DFT results

Calculations on wurtzite InN in P63mc with DFT-LDA yield an aggregate shear modulus of 56.8 GPa, an isotropic Young's modulus of 151 GPa, an isotropic transverse contraction ratio of 0.328, an elastic stiffness c11 of 230 GPa, an elastic stiffness c12 of 116 GPa and an elastic stiffness c13 of 97.2 GPa. Measurements on it find a C12 of 104 GPa (wurtzite, 300 K). Measurements on InN (P63mc) find a C11 of 225 GPa (film, grazing-incidence inelastic x-ray scattering) and a C13 of 108 GPa (film, grazing-incidence inelastic x-ray scattering). Calculations on spinel FeV$_{2}$O$_{4}$ with r2SCAN+D4 yield an aggregate shear modulus of 67.1 GPa, an isotropic Young's modulus of 182 GPa, an isotropic transverse contraction ratio of 0.353, an elastic stiffness c11 of 288 GPa, an elastic stiffness c12 of 164 GPa and an elastic stiffness c13 of 164 GPa. Calculations on rock-salt potassium iodide with DFT-LDA yield an aggregate shear modulus of 7.37 GPa, an isotropic Young's modulus of 19.2 GPa, an isotropic transverse contraction ratio of 0.301, an elastic stiffness c11 of 40.4 GPa, an elastic stiffness c12 of 3.8 GPa and an elastic stiffness c13 of 3.8 GPa. Experiment gives it a shear modulus of 6.21 GPa, a Young's modulus of 14 GPa, a Poisson's ratio of 0.29 (isotropic average of measured elastic constants), a C11 of 27.1 GPa (ultrasonic pulse technique) and a C12 of 4.3 GPa (rocksalt). With r2SCAN0, we obtain for trigonal magnesium bismuthide an aggregate shear modulus of 17.2 GPa, an isotropic Young's modulus of 45.6 GPa, an isotropic transverse contraction ratio of 0.325, an elastic stiffness c11 of 74.9 GPa, an elastic stiffness c12 of 37.4 GPa and an elastic stiffness c13 of 21.1 GPa. In the lab, Mg3Bi2 (P-3m1) shows a shear modulus of 13.4 GPa (resonant ultrasound spectroscopy) and a Young's modulus of 36 GPa (by resonant ultrasound spectroscopy). Calculations on cubic cadmium selenide in F$\bar{4}$3m with vdW-DF2 yield an aggregate shear modulus of 12.6 GPa, an isotropic Young's modulus of 34.1 GPa, an isotropic transverse contraction ratio of 0.349, an elastic stiffness c11 of 47.4 GPa, an elastic stiffness c12 of 32.9 GPa and an elastic stiffness c13 of 32.9 GPa. When CdSe (F-43m) is measured, the Young's modulus is 53 GPa (film, on GaSb (211)B substrate, nanoindentation). When CdSe (P63mc) is measured, the shear modulus is 15.3 GPa and the Poisson's ratio is 0.38 (polycrystal, 295 K, from pulse-echo speeds of sound). With rev-vdW-DF2, we obtain for orthorhombic BiMn$_{2}$O$_{5}$ in Pbam an aggregate shear modulus of 72.2 GPa, an isotropic Young's modulus of 186 GPa, an isotropic transverse contraction ratio of 0.291, an elastic stiffness c11 of 173 GPa, an elastic stiffness c12 of 107 GPa and an elastic stiffness c13 of 95.7 GPa. Calculations on ZrSiO4 in I41/amd with optB86b-vdW yield an aggregate shear modulus of 101 GPa, an isotropic Young's modulus of 263 GPa, an isotropic transverse contraction ratio of 0.298, an elastic stiffness c11 of 402 GPa, an elastic stiffness c12 of 65.5 GPa and an elastic stiffness c13 of 147 GPa. In the lab, ZrSiO4 (I41/amd) shows a shear modulus of 109 GPa (zircon, single crystal, 298 K, isotropic average, nonmetamict), a Young's modulus of 207 GPa (zircon, ceramic, 5-15% porosity), a Poisson's ratio of 0.25 (zircon, 298 K), a C11 of 424.3 GPa (zircon, single crystal, 298 K, nonmetamict), a C12 of 75.3 GPa (zircon, 293 K, resonant ultrasound spectroscopy) and a C13 of 149.5 GPa (zircon, single crystal, nonmetamict). Calculations on monoclinic neodymium phosphate in P2$_{1}$/c with AM05 yield an aggregate shear modulus of 58.0 GPa, an isotropic Young's modulus of 149 GPa, an isotropic transverse contraction ratio of 0.287, an elastic stiffness c11 of 255 GPa, an elastic stiffness c12 of 70.4 GPa and an elastic stiffness c13 of 75.7 GPa. As measured, NdPO4 (P21/c) has a shear modulus of 61 GPa (polycrystal) and a Young's modulus of 164 GPa (polycrystal). With PBE+D3, we obtain for rock-salt TaC in Fm-3m an aggregate shear modulus of 232 GPa, an isotropic Young's modulus of 568 GPa, an isotropic transverse contraction ratio of 0.223, an elastic stiffness c11 of 780 GPa, an elastic stiffness c12 of 122 GPa and an elastic stiffness c13 of 122 GPa. Experimentally, it has a shear modulus of 221 GPa, a Young's modulus of 550 GPa, a Poisson's ratio of 0.24 (298 K), a C11 of 550 GPa (B1, single crystal, neutron data) and a C12 of 150 GPa (B1, single crystal, neutron data). Calculations on hexagonal lanthanum oxide with r2SCAN+D4 yield an aggregate shear modulus of 44.1 GPa, an isotropic Young's modulus of 118 GPa, an isotropic transverse contraction ratio of 0.341, an elastic stiffness c11 of 216 GPa, an elastic stiffness c12 of 130 GPa and an elastic stiffness c13 of 86.8 GPa. Calculations on fluorite-type strontium chloride in Fm$\bar{3}$m with revPBE yield an aggregate shear modulus of 11.5 GPa, an isotropic Young's modulus of 30.5 GPa, an isotropic transverse contraction ratio of 0.327, an elastic stiffness c11 of 60.8 GPa, an elastic stiffness c12 of 13.6 GPa and an elastic stiffness c13 of 13.6 GPa. As measured, it has a shear modulus of 14.34 GPa (fluorite, 300 K, Hill average of single-crystal constants, pulse ultrasonic elastic constants), a Poisson's ratio of 0.327 (fluorite, 298 K, Hill average of single-crystal constants, Brillouin scattering elastic constants), a C11 of 68 GPa (fluorite, single crystal, 300 K, ultrasonic) and a C12 of 16 GPa (fluorite, single crystal, 300 K, ultrasonic). With BLYP, we obtain for body-centered tetragonal niobium dioxide in I4$_{1}$/a an aggregate shear modulus of 81.9 GPa, an isotropic Young's modulus of 216 GPa, an isotropic transverse contraction ratio of 0.318, an elastic stiffness c11 of 320 GPa, an elastic stiffness c12 of 123 GPa and an elastic stiffness c13 of 142 GPa. As measured, it has a shear modulus of 97.7 GPa (tetragonal, 298 K, Hill average from single-crystal constants, ultrasonic pulse), a Poisson's ratio of 0.318 (tetragonal, 298 K, Hill average from single-crystal constants, ultrasonic pulse), a C11 of 433 GPa (single crystal, 293 K), a C12 of 93 GPa (single crystal, 293 K) and a C13 of 171 GPa (low-temperature phase (distorted rutile), at low temperature). With SCAN, we obtain for cubic perovskite barium zirconate an aggregate shear modulus of 101 GPa, an isotropic Young's modulus of 251 GPa, an isotropic transverse contraction ratio of 0.241, an elastic stiffness c11 of 315 GPa, an elastic stiffness c12 of 84.0 GPa and an elastic stiffness c13 of 84.0 GPa. In experiments on it, the shear modulus is 97.2 GPa (polycrystal, 96% dense, 298 K), the Young's modulus is 243 GPa and the Poisson's ratio is 0.31. With BLYP, we obtain for tetragonal zircon BiVO4 in I41/amd an aggregate shear modulus of 34.5 GPa, an isotropic Young's modulus of 92.9 GPa, an isotropic transverse contraction ratio of 0.345, an elastic stiffness c11 of 160 GPa, an elastic stiffness c12 of 36.3 GPa and an elastic stiffness c13 of 76.7 GPa. Calculations on PbAlO(BO3) in Pnma with vdW-DF2 yield an aggregate shear modulus of 43.3 GPa, an isotropic Young's modulus of 109 GPa, an isotropic transverse contraction ratio of 0.255, an elastic stiffness c11 of 73.3 GPa, an elastic stiffness c12 of 30.4 GPa and an elastic stiffness c13 of 76.4 GPa. Calculations on chalcopyrite cadmium germanium arsenide with revPBE+D3 yield an aggregate shear modulus of 26.9 GPa, an isotropic Young's modulus of 70.4 GPa, an isotropic transverse contraction ratio of 0.308, an elastic stiffness c11 of 87.7 GPa, an elastic stiffness c12 of 48.7 GPa and an elastic stiffness c13 of 50.5 GPa. Measurements on it find a shear modulus of 29.5 GPa, a Young's modulus of 76.2 GPa, a Poisson's ratio of 0.315, a C11 of 98 GPa (single crystal), a C12 of 59.6 GPa (chalcopyrite, single crystal, 290 K, ultrasonic wave velocity) and a C13 of 59.6 GPa (single crystal). Calculations on uvarovite (Ca$_{3}$Cr$_{2}$Si$_{3}$O$_{12}$) with BLYP yield an aggregate shear modulus of 83.8 GPa, an isotropic Young's modulus of 209 GPa, an isotropic transverse contraction ratio of 0.246, an elastic stiffness c11 of 265 GPa, an elastic stiffness c12 of 72.9 GPa and an elastic stiffness c13 of 72.9 GPa. When it is measured, the shear modulus is 92 GPa (uvarovite, garnet, single crystal, 298 K), the C11 is 304 GPa (uvarovite, garnet, single crystal, 298 K) and the C12 is 91 GPa (uvarovite, garnet, single crystal, 298 K). With SCAN, we obtain for chalcopyrite zinc tin phosphide an aggregate shear modulus of 43.8 GPa, an isotropic Young's modulus of 110 GPa, an isotropic transverse contraction ratio of 0.254, an elastic stiffness c11 of 113 GPa, an elastic stiffness c12 of 54.4 GPa and an elastic stiffness c13 of 54.4 GPa. Calculations on body-centered orthorhombic beryllium hydride with r2SCAN+D4 yield an aggregate shear modulus of 27.2 GPa, an isotropic Young's modulus of 61.9 GPa, an isotropic transverse contraction ratio of 0.136, an elastic stiffness c11 of 53.5 GPa, an elastic stiffness c12 of 2.7 GPa and an elastic stiffness c13 of 3.5 GPa. Calculations on cubic lanthanum zirconate in Fd$\bar{3}$m with RPBE yield an aggregate shear modulus of 78.7 GPa, an isotropic Young's modulus of 200 GPa, an isotropic transverse contraction ratio of 0.272, an elastic stiffness c11 of 251 GPa, an elastic stiffness c12 of 94.0 GPa and an elastic stiffness c13 of 94.0 GPa. When it is measured, the shear modulus is 94.2 GPa (pyrochlore, ceramic, 298 K, fully dense value, ultrasonic pulse-echo), the Young's modulus is 204.6 GPa (polycrystal, 98.75% dense, ultrasonic reflection) and the Poisson's ratio is 0.28. With HSE06+D3, we obtain for beta-GaS in P63/mmc an aggregate shear modulus of 25.4 GPa, an isotropic Young's modulus of 63.3 GPa, an isotropic transverse contraction ratio of 0.244, an elastic stiffness c11 of 126 GPa, an elastic stiffness c12 of 32.9 GPa and an elastic stiffness c13 of 12.2 GPa. As measured, GaS (P63/mmc) has a C11 of 157 GPa (β, single crystal, Brillouin scattering), a C12 of 33.4 GPa (Brillouin scattering by Polian et al.) and a C13 of 14.3 GPa (single crystal). Calculations on tetragonal bismuth copper oxyselenide in P4/nmm with r2SCAN+D3 yield an aggregate shear modulus of 37.1 GPa, an isotropic Young's modulus of 98.0 GPa, an isotropic transverse contraction ratio of 0.322, an elastic stiffness c11 of 163 GPa, an elastic stiffness c12 of 69.9 GPa and an elastic stiffness c13 of 66.2 GPa. Experimentally, it has a Young's modulus of 76.5 GPa (298 K) and a Poisson's ratio of 0.25. With revPBE, we obtain for tetragonal WSi2 in I4/mmm an aggregate shear modulus of 186 GPa, an isotropic Young's modulus of 434 GPa, an isotropic transverse contraction ratio of 0.163, an elastic stiffness c11 of 412 GPa, an elastic stiffness c12 of 114 GPa and an elastic stiffness c13 of 91.0 GPa. In the lab, it shows a shear modulus of 204 GPa, a Young's modulus of 468 GPa, a Poisson's ratio of 0.14, a C11 of 442.8 GPa, a C12 of 121.7 GPa and a C13 of 81 GPa. With BEEF-vdW, we obtain for rhombohedral KAl$_{3}$(SO$_{4}$)$_{2}$(OH)$_{6}$ in R$\bar{3}$m an aggregate shear modulus of 42.0 GPa, an isotropic Young's modulus of 98.2 GPa, an isotropic transverse contraction ratio of 0.169, an elastic stiffness c11 of 163 GPa, an elastic stiffness c12 of 41.3 GPa and an elastic stiffness c13 of 17.2 GPa.